{"compound": "SnMg2GeN4", "space_group": "Pc, No. 7", "system": "(001) in-plane biaxial strain of +2%", "method": "PET-OMat-S (machine-learned potential)", "elastic strain energy [meV/atom]": 7.888, "mean in-plane normal stress in the tension-positive convention [GPa]": 4.756}
{"compound": "BiYBa2O6", "space_group": "Fm-3m, No. 225", "system": "at the lattice parameters of Ba2YNbO6", "method": "PBEsol", "remark": "doubtful", "theoretical direct band gap [eV]": 2.770}
{"compound": "Li6CoCl8", "space_group": "Fm-3m", "method": "r²SCAN", "theoretical electronic band gap [eV]": 0.00}
{"compound": "CSi11", "space_group": "P3m1, No. 156", "method": "SevenNet-l3i5 (machine-learned potential)", "Hill shear modulus [GPa]": 46.53, "VRH-averaged elastic modulus E [GPa]": 119.8, "second-order elastic constant C11 [GPa]": 145.0, "second-order elastic constant C12 [GPa]": 57.82, "second-order elastic constant C13 [GPa]": 62.30, "second-order elastic constant C33 [GPa]": 200.3}
{"compound": "MoCr4CAs4", "space_group": "P3m1, No. 156", "method": "PBEsol", "mass per unit volume [g/cc]": 7.953, "average nearest-neighbour interatomic distance [Å]": 2.334, "a [Å]": 3.061, "lattice parameter c [Å]": 15.84, "mean first-shell distance at the Cr site [Å]": 2.383}
{"compound": "ordered Sc0.75In0.25N", "space_group": "P21/m, No. 11", "system": "under uniaxial strain of +0.75% in the [100] direction", "method": "r²SCAN", "theoretical direct band gap [eV]": 1.295}
{"compound": "Al5Ga3N3As5", "space_group": "Cm, No. 8", "system": "(100) in-plane biaxial strain of +0.5%", "method": "PBEsol", "elastic strain energy [meV/atom]": 0.384, "mean in-plane normal stress in the tension-positive convention [GPa]": 0.697}
{"compound": "rock-salt SnSb", "space_group": "Fm-3m", "system": "+2% uniaxial strain along [111]", "method": "LDA", "elastic strain energy [meV/atom]": 1.382, "applied uniaxial stress (σ > 0 for tension) [GPa]": 0.799}
{"compound": "Nb2TaN3", "space_group": "P-6m2, No. 187", "method": "PET-OMat-S (machine-learned potential)", "Hill shear modulus [GPa]": 215.7, "VRH-averaged elastic modulus E [GPa]": 530.3, "second-order elastic constant C11 [GPa]": 601.2, "second-order elastic constant C12 [GPa]": 188.0, "second-order elastic constant C13 [GPa]": 151.4, "second-order elastic constant C33 [GPa]": 763.9}
{"compound": "YGdCuO4", "space_group": "Cmcm", "method": "HSE06", "largest single-site spin moment (m_max) [Bohr magnetons]": 6.854}
{"compound": "B2 AuMg", "space_group": "Pm-3m", "method": "PBEsol", "mass per unit volume [g/cc]": 10.65, "average nearest-neighbour interatomic distance [Å]": 2.819, "a [Å]": 3.256, "⟨dNN⟩ (Mg site, 8-fold coordination) [Å]": 2.819, "measured": "a = 3.266 Å (CsCl type (B2))"}
{"compound": "VZrN2", "space_group": "P-3m1, No. 164", "method": "RPBE", "remark": "doubtful", "min. optical phonon freq. at Γ (imag. as negative) [1/cm]": 145.3}
{"compound": "BaSrZr2O6", "space_group": "R3m", "method": "PBE", "reciprocal of the direction-averaged inverse hole effective mass [mₑ]": 1.252}
{"compound": "NaCaBO3", "space_group": "C2/c", "method": "LAK", "remark": "doubtful: it includes the strain energy of another functional's geometry", "formation energy [eV atom⁻¹]": -2.78}
{"compound": "ordered W0.5Mo0.5Se2", "system": "2D form", "method": "PBEsol", "CBM depth below vacuum [eV]": 3.71}
{"compound": "MgZn3Se4", "space_group": "R-3m", "method": "PBE+D3(BJ)", "remark": "doubtful: it includes the strain energy of another functional's geometry", "formation energy [eV atom⁻¹]": -0.61}
{"compound": "VSe2", "system": "2D form", "method": "r²SCAN", "min. optical phonon freq. at Γ (imag. as negative) [1/cm]": 145.7}
{"compound": "VNaO2", "space_group": "C2/m, No. 12", "method": "LDA+U", "largest single-site spin moment (m_max) [Bohr magnetons]": 1.765, "measured": "ordered moment 0.98 μB (powder, for V)"}
{"compound": "ZnCu2O3", "space_group": "Immm, No. 71", "method": "PBEsol", "remark": "doubtful: it includes the strain energy of another functional's geometry", "formation energy [eV atom⁻¹]": -0.84}
{"compound": "spinel Cr2FeS4", "system": "(001) in-plane biaxial strain of -0.5%", "method": "PET-OMat-S (machine-learned potential)", "remark": "not the ground state", "volume per atom [Å3/atom]": 17.6, "measured": "unstrained Cr2FeS4 (Fd-3m): volume 17.85 Å³/atom (diffraction)"}
{"compound": "4H-SiC", "space_group": "P63mc, No. 186", "system": "under 5 GPa", "method": "GW (G₀W₀@PBEsol)", "theoretical electronic band gap [eV]": 3.08, "measured": "SiC (4H, P63mc) at ambient pressure: band gap 3.3 eV (indirect)"}
{"compound": "W2ZnCdO8", "space_group": "P2, No. 3", "method": "HSE06", "theoretical direct band gap [eV]": 4.420}
{"compound": "TaWS2Te2", "space_group": "Pm, No. 6", "method": "LDA", "density of states within about 0.4 eV of the Fermi energy [states/eV per atom]": 0.402}
{"compound": "FeCoPtNi", "space_group": "Pmmm", "system": "-2% uniaxial strain along [010]", "method": "PBE", "theoretical electronic band gap [eV]": 0.00}
{"compound": "TaWCo6", "space_group": "P-6m2", "system": "-3% uniaxial strain along [0001]", "method": "PBEsol", "volume per atom [Å3/atom]": 11.1}
{"compound": "GaSb", "system": "at the lattice parameters of AlSb", "method": "PET-MAD-S 1.6+D3(BJ) (machine-learned potential)", "aggregate compressional wave velocity VP [km s⁻¹]": 3.904, "polycrystalline transverse sound velocity [km s⁻¹]": 2.280, "Debye temperature ΘD from the average sound velocity [K]": 244.8, "measured": "unstrained GaSb (F-43m): longitudinal speed of sound 4.26 km/s (298 K), transverse speed of sound 2.52 km/s; unstrained GaSb (zincblende, F-43m): Debye temperature 266 K (300 K)"}
{"compound": "CuPt-ordered InGaP2", "space_group": "R3m", "system": "+1.5% uniaxial strain along [0001]", "method": "PBEsol", "mean ε_trans [%]": -0.323}
{"compound": "Al2GaInO6", "space_group": "R3, No. 146", "method": "MACE-MPA-0+D3(BJ) (machine-learned potential)", "min. optical phonon freq. at Γ (imag. as negative) [1/cm]": 154.0}
{"compound": "PtZrGe", "space_group": "F-43m, No. 216", "method": "HSE06", "theoretical direct band gap [eV]": 2.510}
{"compound": "TiO2", "space_group": "Pnma, No. 62", "method": "PBE", "a [Å]": 5.973, "b lattice parameter [Å]": 3.770, "lattice parameter c [Å]": 9.061, "mass per unit volume [g/cc]": 2.600, "average nearest-neighbour interatomic distance [Å]": 1.841, "min. Ti–1NN distance [Å]": 1.784, "measured": "TiO2 (rutile, P42/mnm): density 4.26 g/cm³ (specific gravity)"}
{"compound": "NiPtFe2", "space_group": "Cmmm, No. 65", "system": "under uniaxial strain of -1% in the [001] direction", "method": "PET-OMat-S (machine-learned potential)", "volume per atom [Å3/atom]": 12.6}
{"compound": "zinc-blende AlP", "space_group": "F-43m", "system": "+3% uniaxial strain along [001]", "method": "PBE", "remark": "without LO-TO splitting", "ω_max(Γ) [1/cm]": 423, "measured": "unstrained AlP (sphalerite, F-43m): zone-centre TO phonon 439 cm⁻¹ (298 K)"}